Compound; Space group; Case; Theory; Remark; Result; expt.
Zr2Ni2Ge3Si; Pm; -; PW91; -; density of states within about 0.2 eV of the Fermi level 0.311 states/eV per atom; -
Pt4SiGe3; Pm; -; r²SCAN; -; density of states within about 0.2 eV of the Fermi level 0.225 states/eV per atom; -
ZrTiSn2S8; -; nanosheet; HSEsol; -; ionization potential 7.20 eV; -
Mo4GaSe8; F-43m; biaxial ε∥ = -0.8%, (001) plane; GGA-PBE; doubtful: the smearing may have much effect on the result; "spin polarisation near the Fermi level -29.21 %; largest spin moment on one atom 0.233 μB"; -
ordered GaP0.5As0.5; Pm; (010)-plane biaxial strain: +2.4%, cell clamped out of plane; HSE06@PBE; -; calculated band gap 1.56 eV; unstrained GaP0.5As0.5 (alloy, F-43m): band gap = 2.0 eV (300 K)
Ti2CuAl3; Cm; -; GGA-PBE; -; density of states within about 0.2 eV of the Fermi level 0.749 states/eV per atom; -
cubic potassium niobium oxide; -; uniaxial strain ε = -2.4% along [111]; MACE-MPA-0 (machine-learned potential); -; volume 13.2 Å³ per atom; unstrained KNbO3 (P4mm): volume = 12.98 Å³/atom (diffraction)
AuCo2Sn; P-6m2; spin polarization neglected; GGA-PBEsol; doubtful; density of states within about 0.4 eV of the Fermi level 1.550 states/eV per atom; -
Ta2GeTe; Imm2; -; GGA-PBEsol; -; "density of states within about 0.2 eV of the Fermi level 0.248 states/eV per atom; mean Fermi velocity 3.779 10⁵ m/s"; -
NiCuZn2; Pmmm; -2.4% biaxial strain in the (010) plane; GGA-PBE; -; "lattice constant a 2.633 Å; lattice constant b 3.566 Å; lattice constant c 5.303 Å; density 8.437 g/cm³; mean distance to the nearest neighbour 2.573 Å; shortest distance from Cu to its first shell of neighbours 2.602 Å"; -
Cr4ZrMo3N8; Cm; -; GGA-PBEsol; -; volume 9.1 Å³ per atom; -
ZrO2; P42/nmc; -0.75% uniaxial strain along [110]; GW (G₀W₀@PBE); -; calculated smallest direct gap 5.661 eV; ZrO2 (tetragonal, P42/nmc): smallest direct gap = 5.87 eV (film, nanostructure, 5 nm layers in Al2O3 nanolaminate, Al2O3 absorption subtracted, optical transmission and reflection)